{"formula": "beta-GaAlO3", "sg": "C2/m, #12", "case": "under biaxial strain of +3.6% in the (010) plane", "xc": "MACE-MPA-0+D3(BJ) (machine-learned potential)", "remark": "without LO-TO splitting", "top optical phonon [cm⁻¹]": 727}
{"formula": "ordered Ta0.5Nb0.5Ir", "sg": "P4/mmm, #123", "case": "under biaxial strain of -0.8% in the (001) plane", "xc": "GGA-PBEsol", "remark": "without LO-TO splitting", "top optical phonon [cm⁻¹]": 224}
{"formula": "Ca2SnZrO6", "sg": "Fm-3m, #225", "xc": "MACE-MPA-0 (machine-learned potential)", "remark": "without LO-TO splitting", "top optical phonon [cm⁻¹]": 824}
{"formula": "GeSi2N4", "sg": "I-42d", "xc": "r2SCAN meta-GGA", "remark": "without LO-TO splitting", "top optical phonon [cm⁻¹]": 943}
{"formula": "strontium lanthanum gallate", "sg": "I4mm, #107", "xc": "GGA-PBEsol", "remark": "without LO-TO splitting", "top optical phonon [cm⁻¹]": 649, "observed": "SrLaGaO4 (alloy, I4/mmm): highest zone-centre phonon 663.2 cm⁻¹ (300 K, infrared reflectance fit)"}
{"formula": "NbCo2Al", "sg": "P4/mmm", "xc": "SevenNet-0 (machine-learned potential)", "remark": "without LO-TO splitting", "top optical phonon [cm⁻¹]": 272}
{"formula": "wurtzite aluminium phosphide", "sg": "P63mc, #186", "xc": "GGA-PBEsol", "remark": "without LO-TO splitting", "top optical phonon [cm⁻¹]": 433}
{"formula": "Ga7AlSb3As5", "sg": "Cm, #8", "xc": "MACE-MPA-0 (machine-learned potential)", "remark": "without LO-TO splitting", "top optical phonon [cm⁻¹]": 313}